Computed values

When Ta2LiNaO6 in Fm-3m is calculated with DFT-LDA, the computed band gap is 2.21 eV.
We ran r²SCAN on ordered Ge0.5Si0.5O2 in F-43m and found that its computed band gap is 4.94 eV.
We ran HSE06@PBE on WIn6O12 in R-3 and found that its computed band gap is 3.58 eV.
We ran rSCAN on rock-salt titanium monoxide and found that its computed band gap is 0.00 eV.
We ran GLLB-SC on a nanosheet of BiSb5S9 and found that its computed band gap is 1.40 eV.
When ZnSO4 (zinc sulphate) in F-43m (pressure: 4.5 GPa) is calculated with vdW-DF-cx, the computed band gap is 4.71 eV.
We ran GGA-PBE on VInHg2As4 in I-4 (at the lattice parameters of Cd2InVAs4) and found that its computed band gap is 0.00 eV.
When Ca2ZnN2 in I4/mmm is calculated with HSE06@PBE, the computed band gap is 1.82 eV. When it is measured, the band gap is 1.6 eV (crystalline Ca2ZnN2, powder).
We ran GGA-PBEsol on Pb2ZrSnSe6 in Cm (+1.5% shear strain between [100] and [010]) and found that its computed band gap is 0.61 eV.
We ran DFT-LDA on B1 indium nitride and found that its computed band gap is 0.25 eV. Experiment gives InN (wurtzite, P63mc) a band gap of 0.7 eV (298 K, approximate).
We ran PBE0@PBE on ZnHgCd2S4 in P3m1 (P3m1 configuration, 30% heteroatomic pairs) and found that its computed band gap is 2.26 eV.
We ran GGA-PBE on ZnCdSeTe in P3m1 and found that its computed band gap is 0.00 eV.
When GaScS3 in P3m1 (pressure: 0.5 GPa) is calculated with r²SCAN+rVV10, the computed band gap is 1.68 eV.
When ordered Ge0.25Si0.75 in P2_1/m (pressure: 3 GPa) is calculated with GW (G0W0 from PBE), the computed band gap is 0.72 eV.
We ran HSE on 1T-titanium diselenide and found that its computed band gap is 0.00 eV. In experiments on it, the band gap is 0.07 eV.
When Sn2PbBaO6 in I4mm (at the lattice parameters of BaPbTi2O6) is calculated with DFT-LDA, the computed band gap is 2.08 eV.
When antifluorite rubidium sulfide in Fm-3m (pressure: 3 GPa) is calculated with GW (G0W0 from PBE), the computed band gap is 3.92 eV.
When c-boron nitride (-1% biaxial strain parallel to (001)) is calculated with GW (G0W0 from PBE), the computed band gap is 5.92 eV. Experimentally, unstrained BN (cubic, F-43m) has a band gap of 6.4 eV.
When TaZrBa2O6 in P4/mmm is calculated with r²SCAN, the computed band gap is 0.00 eV.
When a nanosheet of BaSiCS (at the lattice parameters of PbSiCS) is calculated with rev-vdW-DF2 (remark: doubtful: the gap is so narrow that the bands may be crossed or inverted), the computed band gap is 0.06 eV.
We ran optB88-vdW on GeZr2O6 in C222 and found that its computed band gap is 4.34 eV.
When Ba4P2FCl in C2/m is calculated with HSE06@PBE, the computed band gap is 1.78 eV.
We ran GGA-PBE on ZrGeO4 in P-4m2 and found that its computed band gap is 1.00 eV.
We ran HSE06@PBE on chalcopyrite beryllium silicon nitride (uniaxial strain ∥ [001]: -0.8%) and found that its computed band gap is 4.79 eV.